- Cu₄TiS₄ in I4̄2m, at 5 gigapascals: DFT (PBEsol) cell volume per atom 15.9 Å³/atom
- Sn₂CN₄ in Aea2: RPBE (remark: doubtful) hole effective mass (harmonic mean over directions) 1.278 mₑ
- ordered CdSe₀.₅Te₀.₅ in P3m1, +2.25% biaxial strain in (0001), no Poisson relaxation: DFT (PBE) lowest zone-centre optic mode frequency (negative when imaginary) 33.08 cm-1
- Al₃P₂As in P3m1: DFT-LDA (remark: without LO-TO splitting) maximum zone-center phonon frequency (no LO-TO splitting) 439 cm-1
- beta-brass (CuZn) in Pm-3m: r2SCAN meta-GGA (remark: without LO-TO splitting) maximum zone-center phonon frequency (no LO-TO splitting) 206 cm-1
- TaS₂, two-dimensional crystal, biaxially strained in plane by +2.4%: DFT (PBEsol) lowest zone-centre optic mode frequency (negative when imaginary) 214.9 cm-1
- HfFe₅Sn₂Ge₂ in Cm, (100)-plane biaxial strain: +1%: PET-OMat-S (machine-learned potential) cell volume per atom 16.3 Å³/atom
- CoPdGe₂ in P2₁, (001)-plane biaxial strain: -1%: DFT (PBEsol) longest center-to-vertex distance in the Pd coordination polyhedron 3.020 Å, (001) out-of-plane strain 2.132 %
- SnPtS₄, two-dimensional crystal, +3% uniaxial strain along the shortest lattice vector, other dimensions fixed: r2SCAN meta-GGA (remark: doubtful) hole effective mass (harmonic mean over directions) 0.516 mₑ
- Nb2S3Se, sheet: DFT (PBE) calculated bandgap energy 0.00 eV
- Nb3Co3SnGeSi2 in Pm: r2SCAN+rVV10 electronic density of states near the Fermi level (within about 0.2 eV) 0.779 states/eV per atom
- Al₂Ge₄O₁₁ in P1̄, -0.5% [010] uniaxial strain: r2SCAN+D3(BJ) conduction-band effective mass 0.44 mₑ
- Sr2ZrSnO6 in Fm-3m: r2SCAN meta-GGA conduction-band effective mass 0.38 mₑ
- LiGaGe-type LiZnSb: DFT (PBEsol) heat of formation -0.37 eV per atom
- cubic ZnS, (001)-plane biaxial strain: -0.5%: DFT (PBE) (remark: without LO-TO splitting) maximum zone-center phonon frequency (no LO-TO splitting) 278 cm-1 [experimental value: unstrained ZnS (F-43m): highest zone-centre phonon = 278 cm⁻¹ (at 16 K, by Raman scattering)]
- CdB₄Sn in Pmmm: DFT-LDA electronic density of states near the Fermi level (within about 0.2 eV) 0.284 states/eV per atom
- Ag₆GeCrS₈ in Pm, (010)-plane biaxial strain: +2%: PET-OMAD-S (machine-learned potential) strain energy 3.800 meV atom⁻¹, average in-plane stress (tensile positive) 1.456 GPa
- TaNbS₅ in I4mm, at 3 gigapascals: DFT (PBEsol) unit-cell edge length a 6.432 Å, c 10.72 Å, crystallographic density D_x 3.250 g/cm3, average nearest-neighbor distance ⟨d_NN⟩ 2.278 Å, d_min(S–first shell) 2.223 Å, longest center-to-vertex distance in the S coordination polyhedron 2.321 Å
- MgFe₂O₄ in I4₁/amd, -2.4% [100] uniaxial strain, lateral dimensions fixed: HSE06 hybrid DFT calculated smallest valence-to-conduction band gap at the same k-point 2.759 eV, maximum local spin moment 4.213 μB [experimental value: MgFe2O4 (spinel, Fd-3m): ordered moment = 3.89 μB (for Fe, Fe3+ on tetrahedral A site, 14 mol% Mg on A sites, neutron diffraction)]
- Zn5SSe4 in R3m: DFT-LDA calculated bandgap energy 1.24 eV [experimental value: ZnS0.2Se0.8 (P63mc): band gap = 2.84 eV (nanostructure, UV-vis absorption edge)]
- CaCu5-type LaCo5 in P6/mmm: vdW-DF-C09 net spin moment 1.08 Bohr magnetons per atom [experimental value: saturation moment per atom = 1.18 μB (CaCu5 type)]
- PbSrTi₂O₆ in Fm3̄m: r2SCAN meta-GGA conduction-band effective mass 0.65 mₑ
- NaCl-type HgS, at 2 gigapascals: DFT (PBEsol) electronic density of states near the Fermi level (within about 0.2 eV) 0.471 states/eV per atom, average band velocity magnitude at E_F 5.546 10⁵ m/s
- TiPdSi₂ in Pmn2₁: PET-MAD-S 1.6 (machine-learned potential) lowest zone-centre optic mode frequency (negative when imaginary) 81.76 cm-1
- SnSi₅ in P3m1, (0001)-plane biaxial strain: +2.4%: GFN1-xTB (tight binding) lowest zone-centre optic mode frequency (negative when imaginary) 53.21 cm-1
- MoS₂, two-dimensional crystal, +1% uniaxial strain along the shortest lattice vector, other dimensions fixed: DFT (PBEsol) (remark: doubtful) hole effective mass (harmonic mean over directions) 2.704 mₑ
- ThNi₂ in Fd3̄m: MACE-MPA-0 (machine-learned potential) bulk modulus B_0 108 GPa
- Nd2O3 in P-3m1: DFT (PBEsol) unit-cell edge length a 3.754 Å, c 5.958 Å, crystallographic density D_x 7.682 g/cm3, average nearest-neighbor distance ⟨d_NN⟩ 2.335 Å [experimental value: a = 3.832, c = 6.003 Å (La2O3 type), density = 7.24 g/cm³ (293 K)]
- PbHgSe₂ in P3m1: B3PW91 calculated smallest valence-to-conduction band gap at the same k-point 1.651 eV
- GaB₂Al₃P₆ in P31m, constrained to the GaB₂Al₃As₆ lattice: DFT (PBEsol) calculated bandgap energy 0.91 eV
- SrTiO₃ in P6₃/mmc: rigid-ion Morse (force field) (remark: without LO-TO splitting) maximum zone-center phonon frequency (no LO-TO splitting) 871 cm-1 [experimental value: SrTiO3 (cubic perovskite, Pm-3m): highest zone-centre phonon = 546 cm⁻¹ (earlier experimental reports)]
- GdGaAl₂O₆ in R3: MACE-MPA-0+D3(BJ) (machine-learned potential) (remark: without LO-TO splitting) maximum zone-center phonon frequency (no LO-TO splitting) 728 cm-1